First-principles data

barium calcium oxide BaCa₃O₄ in Cmmm, #65, under 6 GPa pressure by r²SCAN-L => volume per atom 14.8 A^3/atom
IrRh₄ intermetallic in I4/m, #87 by BLYP => volume per atom 14.9 A^3/atom
SmIr3B in Pm-3m, -1.5% biaxial strain in the (001) plane by PBEsol => crystallographic density D_x 16.78 g cm⁻³, average nearest-neighbour interatomic distance 2.255 angstrom, shortest B–neighbor distance in the first coordination shell 2.073 angstrom, distance from B to its farthest first-shell neighbor 2.125 angstrom, out-of-plane strain ε_⊥ for the (001) orientation 0.966 %
GdC2 in C2/m by r²SCAN (remark: without LO-TO splitting) => highest phonon wavenumber at q = 0 (without LO–TO splitting) 1752 cm-1
TiS2 in C2/m by HSE06+D3(BJ) => calculated direct band gap 1.226 eV
Sn3Zr2SSe9 in P3m1, +3% uniaxial strain along [11-20], other dimensions held by HSE06+D3 => average nearest-neighbour interatomic distance 2.667 angstrom, shortest Zr–neighbor distance in the first coordination shell 2.681 angstrom, distance from Zr to its farthest first-shell neighbor 2.707 angstrom
Hf₄Ru₃Co intermetallic in Pmmm, #47, +1% biaxial strain parallel to (001), zero out-of-plane strain by LDA => average DOS within approximately ±0.2 eV of the Fermi level 0.609 states/eV per atom, largest single-site spin moment (m_max) 0.001 μ_B
Ta₂V₂Si₄As₃P in I4mm, #107 by PET-OMat-S (machine-learned potential) => C44 102.9 GPa, Voigt-Reuss-Hill Poisson ratio ν_VRH 0.219, longitudinal wave velocity of the polycrystalline aggregate 6.334 km/s, transverse elastic wave velocity in the polycrystal 3.798 km/s, elastic-constant Debye temperature T_D 505.8 K
barium aluminum copper sulfide BaAlCuS₃ in Cmcm, #63 by BLYP => calculated direct band gap 0.825 eV
Hf₅FeAg₄ intermetallic in P4/mmm, #123 by MS-B86bl (remark: doubtful: it includes the strain energy of another functional's geometry) => formation enthalpy -0.07 eV/atom
Ca2UCdO6 in Fm-3m by MACE-MPA-0 (machine-learned potential) => formation enthalpy -2.63 eV/atom
tin bromide SnBr₄ in C2/c, #15, under 8 GPa pressure by HSE06+D3 => calculated direct band gap 3.175 eV, hole effective mass (harmonic mean over directions) 0.589 m0
silver iridium bromide Ag₂IrBr₆ in R3̄, #148, at the lattice parameters of Ag₂IrCl₆ by rVV10 => average DOS within approximately ±0.2 eV of the Fermi level 0.746 states/eV per atom, shear modulus (VRH average) 16.15 GPa, Hill Young's modulus E_H 45.02 GPa, C11 95.09 GPa, C12 61.66 GPa, C13 60.08 GPa
rubidium beryllium phosphide RbBe₄P₃ in R3̄m, #166 by HSE06 => calculated band-gap energy 1.37 eV
UCu2P2 in P-3m1 by HSE06 => average DOS within approximately ±0.2 eV of the Fermi level 0.126 states/eV per atom, spin polarization around the Fermi energy 99.26 %, largest single-site spin moment (m_max) 1.817 μ_B [experimental value: ordered moment 2 μB (for U)]
Ga₂B₂N₃As in P3m1, #156 by vdW-DF-cx => calculated band-gap energy 0.00 eV